Calculated properties

We ran r²SCAN on LaCoGeN (space group P4/nmm) and found that its shear modulus G is 73 GPa and its Young's modulus E is 187 GPa. When the (001) surface of MgSeO3 (space group Pnma) is calculated with r2SCAN+rVV10, the E_vac − E_VBM is 6.68 eV. We ran r²SCAN on CrO2 (space group Pnma) and found that its E_f is -2.13 eV atom⁻¹. Measurements on CrO2 (TiO2 type) find a formation enthalpy of -598 kJ/mol. When MgPuO4 (space group Cmmm) is calculated with r²SCAN, the volume per atom is 12.3 Å³/atom. When Rb2AgVS4 (space group Fddd) is calculated with r2SCAN+rVV10, the E_f is -1.12 eV atom⁻¹. We ran r²SCAN on alpha-BaZn2As2 (space group Pnma) and found that its ρ is 5.99 g cm⁻³, its E_hull (compound itself excluded from the hull) is -113 meV atom⁻¹ and its E_coh is 2.98 eV atom⁻¹. We ran DD-r2SCANH with spin-orbit coupling on Ba3Ti2O7 (space group Fmm2) and found that its calculated bandgap energy is 4.55 eV. We ran HSE on Cu2MnGeS4 (space group Pmn21) and found that its calculated bandgap energy is 2.14 eV. As measured, it has a band gap of 2.21 eV (orthorhombic wurtz-stannite, powder, diffuse reflectance UV-vis-NIR). When Fe3Zn2 (space group R-3m) (u: 6.5, double counting: fixed, bands: r2scan, kelvin: 600) is calculated with r2SCAN+DMFT at 600 K with U = 6.5 eV and a fixed double counting, the magnetic-ion share of the DMFT DOS at the gap edge where that share is smaller (0 if gapless or if a wide band sets the gap) is 0.00 %. When the MgPd3P2(100) surface (space group C2/m) is calculated with r²SCAN, the surface energy γ is 0.90 J/m2. When Ba2GeAs2 (space group P21/c) is calculated with r²SCAN, the ρ is 5.19 g cm⁻³, the E_hull (compound itself excluded from the hull) is -16 meV atom⁻¹ and the E_coh is 3.84 eV atom⁻¹. When stannite Cu2CdSiTe4 is calculated with r2SCAN+rVV10, Reuss's bound at 300 K, the Reuss bulk modulus KR at 300 K (r2SCAN) is 54.6 GPa. When BaSiP2 (space group I-42d) is calculated with HSE, the E_f is -0.79 eV atom⁻¹. When YCuAl (space group P-62m) is calculated with r²SCAN, the negative of the reaction energy (−ΔEr) with solid S is 4.02 eV per S atom and the relative mass increase Δm/m0 for the first S uptake step is 10.7 %. When Ag2ZnSiTe4 (space group I-42m) is calculated with HSE, the calculated smallest direct band-gap energy Eg,dir is 0.93 eV and the calculated energy gap including spin-orbit interaction is 0.69 eV. We ran r²SCAN on Mg3MnTe4 (space group I-42m) and found that its E_f is -0.94 eV atom⁻¹. When Ca2Zn3Pb6 (space group Cmcm) is calculated with r²SCAN, the ρ is 8.52 g cm⁻³, the E_hull (compound itself excluded from the hull) is 116 meV atom⁻¹, the E_coh is 2.51 eV atom⁻¹ and the Fermi-level density of states is 0.28 per eV per atom. We ran diffusion Monte Carlo on cohesion (with LDA's fixed nodes) on Ca2ScSbO6 (space group P21/c) and found that its cohesive energy E_coh from diffusion quantum Monte Carlo is 5.76 eV atom⁻¹. When V2B (space group I4/mcm) is calculated with the RPA on formation and cohesion (on r2SCAN's orbitals), the E_f (RPA) is -0.57 eV atom⁻¹. When Pb2CdO2Cl2 (space group C2/m) is calculated with r2SCAN+rVV10, the net magnetic moment μ is 0.00 μB/atom. When TlCu2TaS4 (space group Ama2) is calculated with r2SCANh, the volume per atom is 23.8 Å³/atom. In experiments on TlCu2TaS4 (Ama2), the volume is 23.07 Å³/atom (diffraction). When MgSiAsP (space group Cc) is calculated with r2SCAN+rVV10, the E_f is -0.46 eV atom⁻¹. When MnIr2Al4 (space group R-3m) is calculated with r²SCAN, the net magnetic moment μ is 0.48 μB/atom. When sodalite-type Ca4Al6O13 is calculated with r²SCAN, the E_f is -3.28 eV atom⁻¹. We ran r²SCAN on B2 PdAl (space group Pm-3m) and found that its calculated bandgap energy is 0.00 eV. We ran r²SCAN on the (0001) surface of Hf4GaN2 (space group P63/mmc) and found that its surface energy γ is 2.40 J/m2. When Ba2CdS3 (space group Pnma) is calculated with DD-RSH-CAM with spin-orbit coupling, the calculated bandgap energy is 3.74 eV. We ran diffusion Monte Carlo on cohesion (with LDA's fixed nodes) on CaC5H2O4N2·H2O (space group P2_1/c) and found that its cohesive energy E_coh from diffusion quantum Monte Carlo is 5.21 eV atom⁻¹. We ran r²SCAN on the Y2TeS(01-12) surface (space group R3m) and found that its surface energy γ is 0.86 J/m2. When SrAg6Ge2 (space group P4/mmm) is calculated with r²SCAN, the ρ is 8.23 g cm⁻³, the E_hull (compound itself excluded from the hull) is 29 meV atom⁻¹, the E_coh is 3.15 eV atom⁻¹ and the Fermi-level density of states is 0.29 per eV per atom. We ran r2SCAN+rVV10 on Sr2Ge2Se5 (space group P2_1/c) and found that its net magnetic moment μ is 0.00 μB/atom. When the Ga3AlP4(001) surface (space group I-42m) is calculated with r²SCAN, the surface energy γ is 1.24 J/m2.